{"formula": "Au2CuSn4", "sg": "C2/m", "xc": "PBEsol", "mean atomic volume [Å³/atom]": 22.0}
{"formula": "titanium(II) telluride", "sg": "P-6m2, #187", "xc": "SCAN", "mean atomic volume [Å³/atom]": 20.8, "measured": "TiTe (P63/mmc): volume 20.34 Å³/atom (diffraction)"}
{"formula": "vanadium(IV) oxide", "sg": "Fm-3m, #225", "xc": "PBEsol", "mean atomic volume [Å³/atom]": 8.7, "measured": "VO2 (P21/c): volume 9.84 Å³/atom (diffraction)"}
{"formula": "Au₂Nb", "sg": "P6/mmm, #191", "xc": "OFR2", "mean atomic volume [Å³/atom]": 16.9, "measured": "volume 16.89 Å³/atom (diffraction)"}
{"formula": "ordered CaHf₀.₅Ti₀.₅O₃", "sg": "I4/m, #87", "xc": "HSE06", "mean atomic volume [Å³/atom]": 12.0}
{"formula": "Ru₅Mo₂Ti₃", "sg": "P4/mmm, #123", "xc": "r2SCAN", "mean atomic volume [Å³/atom]": 14.5}
{"formula": "GaCu₈", "sg": "I4/mmm, #139", "xc": "SevenNet-0 (machine-learned potential)", "mean atomic volume [Å³/atom]": 12.2}
{"formula": "SnTa", "sg": "P6₃/mmc, #194", "xc": "vdW-DF-cx", "mean atomic volume [Å³/atom]": 27.0}
{"formula": "NbRuGe", "sg": "P-6m2", "xc": "MS-B86bl", "mean atomic volume [Å³/atom]": 15.2}
{"formula": "CuPdRh₆", "sg": "C2, #5", "xc": "r2SCAN", "mean atomic volume [Å³/atom]": 13.6}
{"formula": "Nb₅As", "sg": "Cmmm, #65", "xc": "PET-OMat-S (machine-learned potential)", "mean atomic volume [Å³/atom]": 17.7}
{"formula": "PtFe₂W", "sg": "I-4m2, #119", "xc": "PBEsol", "mean atomic volume [Å³/atom]": 12.9}
{"formula": "Al₄Ir₆Rh₃Ag₃", "sg": "Cm, #8", "case": "at p = 2 GPa", "xc": "PET-OMAD-S (machine-learned potential)", "mean atomic volume [Å³/atom]": 14.2}
{"formula": "Cd2Hg4Se3S3", "sg": "P1", "case": "+2% biaxial strain in the (010) plane", "xc": "r2SCAN", "mean atomic volume [Å³/atom]": 28.1}
{"formula": "AlZnZr₂", "sg": "Pmmm, #47", "xc": "LDA", "mean atomic volume [Å³/atom]": 17.8}
{"formula": "fluorite-type silicon(IV) oxide", "xc": "non-SCC DFTB (tight binding)", "mean atomic volume [Å³/atom]": 7.5, "measured": "SiO2 (P3121): volume 12.56 Å³/atom (diffraction)"}
{"formula": "Lu3Sc3P2As3Sb", "sg": "Cm", "xc": "PBEsol", "mean atomic volume [Å³/atom]": 21.1}
{"formula": "Eu4GeSTe4", "sg": "I4mm", "xc": "r2SCAN", "mean atomic volume [Å³/atom]": 32.4}
{"formula": "InBiNb2O8", "sg": "I-4", "xc": "PBEsol", "mean atomic volume [Å³/atom]": 12.3}
{"formula": "HgCd₂Se₂Te", "sg": "Cm, #8", "xc": "HSE06", "mean atomic volume [Å³/atom]": 31.2}
{"formula": "ordered Ta₀.₂₅Nb₀.₇₅As₀.₅P₀.₅", "sg": "C2, #5", "case": "biaxial ε∥ = +1.5%, (001) plane", "xc": "PBEsol", "mean atomic volume [Å³/atom]": 16.7}
{"formula": "manganese aluminum", "sg": "Pm-3m, #221", "case": "biaxial ε∥ = +0.5%, (110) plane", "xc": "r2SCAN-L", "mean atomic volume [Å³/atom]": 12.7}
{"formula": "ordered VZr₀.₅Ti₀.₅Si₂", "sg": "Pm, #6", "xc": "PBEsol", "mean atomic volume [Å³/atom]": 14.5}
{"formula": "Ba2PdTe", "sg": "R-3m", "xc": "r2SCAN", "mean atomic volume [Å³/atom]": 39.3}